PET-OMat-S (machine-learned potential) run on AlAs2Ga3Sb2 [P3m1, #156] finished: frequency of the lowest Γ-point optical mode (negative values denote imaginary frequencies) = 35.76 1/cm, average lattice thermal conductivity at 300 K = 14.55 W/m·K, lattice contribution to the thermal conductivity normal to the c axis at 300 K = 16.86 W/m·K, κph ∥ c at 300 K = 9.928 W/m·K, mean κ_lat of the monoisotopic crystal at T = 300 K = 14.74 W/m·K
LDA run on Ba3SiSe2S2O [Cm] finished: energy of mixing ΔE_mix (reference states: Ba3SiS4O and Ba3SiSe4O, both in space group R3m) = -4.127 meV per atom
r²SCAN+rVV10+SOC run on SnZn2Zr2 [Cmmm, #65] finished: formation energy from the elements = -0.46 eV per atom
HSE06 run on MoNb2Ru [Fm-3m, #225] finished: formation energy from the elements = -0.39 eV per atom
HSE06 run on orthorhombic PtSi, +2.25% shear strain between [010] and [100] finished: computed band gap = 0.00 eV [observed: unstrained PtSi (B31, Pnma): band gap 0 eV (a metal, no gap)]
HSE06 run on PTa [I41md, #109], +1.6% biaxial strain in the (001) plane finished: computed band gap = 0.00 eV [observed: unstrained PTa (I41md): band gap 0 eV (metallic, no gap)]
PBEsol run on Cd2Mg2SSe3 [P3m1, #156] finished: elastic stiffness constant C13 = 37.76 GPa, elastic stiffness constant C33 = 78.17 GPa, elastic stiffness constant C44 = 13.56 GPa, polycrystalline Poisson's ratio ν (Hill average) = 0.366, polycrystalline P-wave velocity = 4.095 km/s, polycrystalline transverse sound velocity = 1.884 km/s
PBEsol run on Pt8Ga [I4/mmm] finished: density of states N(E) averaged over approximately EF ± 0.2 eV = 0.954 states/eV per atom, Hill-averaged shear modulus GH = 70.85 GPa, polycrystalline Young's modulus (Hill) = 195.5 GPa, elastic stiffness constant C11 = 395.9 GPa, elastic stiffness constant C12 = 184.6 GPa, elastic stiffness constant C13 = 237.9 GPa
PET-MAD-S 1.6 (machine-learned potential) run on Li5Br4F [R-3m] finished: average volume per atom = 17.9 Å³ per atom
BLYP+D3 run on CaInP [P3m1, #156] (remark: doubtful) finished: CBM effective mass = 0.34 m0
PBEsol+DMFT run on MoSi2V5 [P-4m2, #115] finished: maximum long-time d-shell magnetic moment in the paramagnetic phase = 0.247 μ_B, max. d-shell μ_inst = 1.865 μ_B, effective mass enhancement = 1.260
SevenNet-0 (machine-learned potential) run on Au3RhTa4 [I4/mmm, #139] (remark: doubtful: it relaxed to a cell whose proportions differ from the given one's by over 8%) finished: formation energy from the elements = -0.09 eV per atom
HSE06 run on AgAlS2 [P3m1, #156] finished: computed band gap = 2.94 eV [observed: AgAlS2 (chalcopyrite, I-42d): band gap 3.13 eV]
PBEsol run on L21 Cu2InZr, at 6 GPa finished: elastic stiffness constant C44 = 91.27 GPa, polycrystalline Poisson's ratio ν (Hill average) = 0.323, polycrystalline P-wave velocity = 5.221 km/s, polycrystalline transverse sound velocity = 2.670 km/s, Debye temperature from elastic constants = 358.5 K
PET-MAD-S 1.6 (machine-learned potential) run on AlInP2 [Pmm2, #25] finished: average lattice thermal conductivity at 300 K = 25.05 W/m·K, mean κ_lat of the monoisotopic crystal at T = 300 K = 25.10 W/m·K
r²SCAN run on CrGeSTe [R-3m, #166] (remark: doubtful: it relaxed to a cell whose proportions differ from the given one's by over 8%) finished: density of states N(E) averaged over approximately EF ± 0.2 eV = 0.341 states/eV per atom, spin polarization near the Fermi level = 100 %, maximum site-projected spin moment = 3.833 μ_B